PBE+SOC run on TaC, (001) film, with a thickness of about 11 Å finished: WF = 3.6 eV
LDA run on dhcp Co (space group P63/mmc), (0001) surface, 9.9 Å film finished: WF = 5.4 eV; vs experiment: Co (hcp, P63/mmc): work function = 5.1 eV ((0001) face, 300 K, photoemission)
LDA run on (110)-oriented Ru2TaTi surface (space group P4/mmm, no. 123), film 4.4 angstroms in thickness finished: WF = 4.3 eV
PBE+rVV10L run on (110)-oriented Mo surface (space group Im-3m, no. 229), film 17.9 angstroms in thickness finished: WF = 4.7 eV; vs experiment: work function = 4.95 eV ((110) face)
PBEsol run on (11-20)-oriented NbScC2 surface (space group R-3m, no. 166), film 9.5 angstroms in thickness finished: WF = 3.5 eV
PBEsol run on (100)-oriented Ni2YB2C surface (space group I4/mmm, no. 139), film 5.3 angstroms in thickness finished: WF = 4.1 eV
revPBE run on (001)-oriented RuTiGe surface (space group P4/nmm, no. 129), film 12.1 angstroms in thickness finished: WF = 3.4 eV
PBEsol run on (010)-oriented ordered AlAs0.5Sb0.5 surface (space group Cm, no. 8), film 13.2 angstroms in thickness finished: WF = 4.2 eV
PBE run on TaSe2, Sb_{Ta} defect in a sheet, Sb doping level: 8.33% finished: WF = 5.4 eV
PBE+D3(BJ) run on HfSeTe (space group P3m1, no. 156), sheet, 3 ML (remark: doubtful) finished: WF = 4.9 eV
PW91 run on (101)-oriented phi-In2Ag surface (space group I4/mcm, no. 140), film 4.4 angstroms in thickness finished: WF = 3.9 eV
PBEsol run on (001)-oriented rock salt TiC surface (space group Fm-3m, no. 225), film 10.7 angstroms in thickness finished: WF = 4.7 eV; vs experiment: work function = 3.8 eV ((001) face, experiment quoted from Oshima et al.)
PBE run on (100)-oriented ordered RuGe0.5Si0.5 surface (space group P2_1, no. 4), film 9.6 angstroms in thickness finished: WF = 4.6 eV
RPBE run on δ-TiH2 (space group Fm-3m), (110) surface, 7.7 Å film finished: WF = 2.5 eV
PBEsol run on (100)-oriented NiCoGeSi surface (space group P2_1, no. 4), film 9.0 angstroms in thickness finished: WF = 4.6 eV
PBE run on (11-20)-oriented SnZnLi3 surface (space group R3m, no. 160), film 6.8 angstroms in thickness finished: WF = 3.9 eV